compound, symmetry, system, theory, remark, result, experimental value
PbMgSn3Se2Te3, Amm2, -1% biaxial strain in the (001) plane, DFT-PBEsol, doubtful, strain-induced change in total energy 2.843 meV per atom, -
ScCoC, P42/mmc, spins alternating (100) planes, DFT-PBEsol, doubtful, net spin moment 0.00 Bohr magnetons per atom, -
NiPt2Al4, C2/m, -, SevenNet-0 (machine-learned potential), -, lowest optical-branch frequency at the BZ center (negative for an imaginary mode) 45.87 1/cm, -
Cd2Mg8Se3STe6, Pm, -, DFT (r2SCAN), -, mass density 3.961 g/cm^3; average nearest-neighbor distance ⟨dNN⟩ 2.655 Å; a-axis length 7.645 Å; unit-cell parameter b 4.415 Å; cell length c 18.24 Å; angle between the a and c axes of the conventional cell 98.01 deg, -
ordered AlAs0.5Sb0.5, R3m, on the lattice of Ga2AsSb, LAK, -, computed VBM–CBM gap 1.29 eV, -
Ba2InP2, Cmc21, -, DFT-PBEsol, -, V/N 30.7 Å³ per atom, -
Zn6NSbBi2, Fm-3m, -, PBEsol+D3(BJ), doubtful, average DOS within approximately ±0.2 eV of the Fermi level 0.478 states/eV per atom, -
CuFeBi, P4/nmm, +0.8% uniaxial strain along [001], HISS, -, net spin moment 0.91 Bohr magnetons per atom, -
Ta3MoCo2Cu2, P4mm, -, DFT-PBEsol, without LO-TO splitting, top zone-centre optical mode 228 1/cm, -
Fe7Pd9, I4/mmm, +1% biaxial strain in the (110) plane, PBEsol+DMFT, not the ground state, largest persistent d-electron local moment in the paramagnet 2.853 Bohr magnetons; max. instantaneous d moment 2.981 Bohr magnetons, -
K3TeO3F3, R3, -, DFT (r2SCAN), doubtful: two programs disagree under PBEsol, average nearest-neighbor distance ⟨dNN⟩ 2.145 Å; cell length c 15.02 Å, -
Tl4CdHgSi2S8, P-42m, -, PET-OMat-S (machine-learned potential), without LO-TO splitting, top zone-centre optical mode 475 1/cm, -
Hg4SSeTe2, C2/m, -, DFT (r2SCAN), -, V/N 25.4 Å³ per atom, -
Mn4SnC2As, P-6m2, on the lattice of Mn4GeC2As, DFT-PBEsol, -, "average DOS within approximately ±0.2 eV of the Fermi level 0.623 states/eV per atom; spin polarization P close to the Fermi level -23.81 %; highest spin magnetic moment among all atomic sites 1.809 Bohr magnetons; magnetocrystalline anisotropy energy (MAE, easy axis positive) -0.022 meV per atom; E_MCA/V (easy axis positive) -0.325 MJ/m³; orbital part of the moment on the most strongly magnetic element 0.004 Bohr magnetons", -
Fe2InTaO6, R3, -, DFT (r2SCAN), -, formation energy per atom -1.99 eV per atom, -
Au5Ag4Bi, P3m1, -, HISS, -, computed VBM–CBM gap 0.00 eV, -
MnAgIn2Te4, I-42m, +3% biaxial strain in the (001) plane, HSEsol, -, net spin moment 0.51 Bohr magnetons per atom, -
Cd3MgS2Te2, Pmm2, +1.6% biaxial strain in the (100) plane, MS2, -, electron effective mass 0.14 m_e, -
Mg4MnCd3S4Te4, Cm, +4.5% uniaxial strain along [010], TPSSh, -, highest spin magnetic moment among all atomic sites 4.445 Bohr magnetons, -
NiAs-type NbS, P63/mmc, +1.5% uniaxial strain along [1-100], DFT (LDA), -, computed VBM–CBM gap 0.00 eV, -
Hf3Zr3CoBi2, P-62m, -0.5% biaxial strain in the (0001) plane, DFT (r2SCAN), -, a-axis length 7.804 Å; cell length c 3.664 Å; mass density 11.05 g/cm^3; average nearest-neighbor distance ⟨dNN⟩ 2.821 Å; minimum first-shell distance around Bi 3.021 Å; first-shell Bi bond distance (max.) 3.078 Å, -
HfAuAg4, F-43m, -, rev-vdW-DF2, -, average DOS within approximately ±0.2 eV of the Fermi level 0.560 states/eV per atom, -
HgZn4S2Se3, R3m, -, DFT-PBEsol, without LO-TO splitting, top zone-centre optical mode 327 1/cm, -
MnRu5Si4, P4/mmm, -, MS-B86bl, not the ground state, average DOS within approximately ±0.2 eV of the Fermi level 0.342 states/eV per atom; highest spin magnetic moment among all atomic sites 3.515 Bohr magnetons, -
In2Cu2BiSb, P-4m2, -, PET-MAD-S 1.6 (machine-learned potential), -, V/N 22.9 Å³ per atom, -
Sc2S3, Fddd, +0.8% uniaxial strain along [001], hybrid DFT (HSE06), -, computed VBM–CBM gap 1.99 eV, "Sc2S3 (Fddd): optical gap 2.53 eV (at an unstated temperature, by diffuse reflectance, on a powder)"
ordered In0.25Sc0.75N, Imm2, -, DFT (r2SCAN), -, B0 166 GPa, -
Ca2CoPdZn, Imm2, -, optPBE-vdW, doubtful: it includes the strain energy of another functional's geometry, formation energy per atom -0.35 eV per atom, -
Mg4Ta2Ni3Pd3, P4/mmm, on the lattice of Mg4Ta2Pd3Pt3, PET-OMat-S (machine-learned potential), -, B0 77 GPa, -
Ge2SiN4, I-42d, +2% uniaxial strain along [001], hybrid DFT (HSE06), -, "computed Eg (direct) 4.429 eV; median optical excitation energy 10.68 eV; strain-induced change in total energy 2.797 meV per atom; σ (uniaxial, tension positive) 4.326 GPa", -
SrCuF4, I4/mcm, -, DFT-PBEsol, -, highest spin magnetic moment among all atomic sites 0.692 Bohr magnetons, -
krypton (Kr), P63/mmc, at 1 GPa, DD-RSH-CAM, -, computed VBM–CBM gap 12.07 eV, "Kr (solid, Fm-3m) at ambient pressure: band gap 11.7 eV (20 K, optical absorption)"